| Compound | Symmetry | expt. | Functional | Remark | Magnetic moment per atom [μB/atom] |
|---|---|---|---|---|---|
| Rb3Cu3Sb2 | R-3m | - | DFT-HSE06 | - | 0.00 |
| AgMnF3 | Cmcm | - | r2SCAN+U | - | 0.00 |
| NaCaP | P-62m | - | DFT-PBE | - | 0.00 |
| KBiTe$_2$ | I4/mcm | - | r2SCAN+rVV10 | - | 0.00 |
| Ta$_2$NbO$_6$ | Immm | - | r2SCAN+D4 | - | 0.00 |
| BaPtS | P6$_3$/mmc | - | DFT-r2SCAN | - | 0.00 |
| NpIr$_2$Ge$_2$ | P2$_1$/m | - | DFT-r2SCAN | - | 0.00 |
| BiAsO$_4$ | P2$_1$/m | - | DFT-PBE | - | 0.00 |
| TaNb$_2$Sn | Ama2 | - | DFT-PBE | - | 0.00 |
| LiGdTi$_2$O$_6$ | P2$_1$/m | - | r2SCAN+U | the magnetic order is undecided | 0.00 |
| YPd$_3$B$_2$ | P6/mmm | - | DFT-r2SCAN | the magnetic order is undecided | 0.00 |
| Hg$_2$As$_2$PBr | C2/c | - | r2SCAN+rVV10 | - | 0.00 |
| InSBr | P2$_1$/c | - | DFT-r2SCAN | - | 0.00 |
| GdCu$_2$In | Fm$\bar{3}$m | - | DFT-PBE | - | 0.00 |
| (C$_4$H$_7$N)$_2$(Br$_2$) | P$\bar{1}$ | - | r2SCAN+D4 | - | 0.00 |
| BeCO$_3$ | P2$_1$3 | - | DFT-r2SCAN | - | 0.00 |
| ScPtP | F-43m | - | r2SCAN+rVV10 | - | 0.00 |
| SrCa$_2$Mn$_6$P$_6$ | R$\bar{3}$ | - | r2SCAN+rVV10 | - | 0.00 |
| KIrS$_2$ | P$\bar{3}$m1 | - | DFT-PBE | - | 0.00 |
| BeIn$_2$S$_4$ | I$\bar{4}$ | - | DFT-r2SCAN | - | 0.00 |
| TlTaBr$_6$ | I$\bar{4}$ | - | vdW-DF-cx | - | 0.00 |
| LuYTaVO8 | I-4 | - | DFT-r2SCAN | - | 0.00 |
| La$_7$Ni$_2$B$_4$C$_7$ | I4/mmm | - | DFT-r2SCAN | - | 0.01 |
| MnFeF$_6$ | P2$_1$/c | - | r2SCAN+U | - | 0.00 |
| Rb$_4$BiBr$_3$ | P2$_1$/m | - | HSE06+D3 | - | 0.00 |
| K$_3$W$_2$Cl$_9$ | P6$_3$/m | - | HSEsol | - | 0.00 |
| BaAl$_2$Te$_4$ | I422 | - | DFT-r2SCAN | - | 0.00 |
| HfPtSi | P2$_1$/m | - | DFT-r2SCAN | - | 0.00 |
| Mo$_2$GaC MAX phase | P6$_3$/mmc | - | DFT-PBE | - | 0.00 |
| BaPrMn$_2$O$_5$ | P4/mmm | - | DFT-r2SCAN | 4f moments left out | 0.00 |
| LiCoPO$_4$ | Cmcm | LiCoPO4 (olivine, orthorhombic, Pnma): saturation moment per atom = 0.5143 μB (along b, pulsed-field magnetization) | r2SCANh | - | 0.00 |
| MgRh$_2$Tl | Cmmm | - | DFT-r2SCAN | - | 0.00 |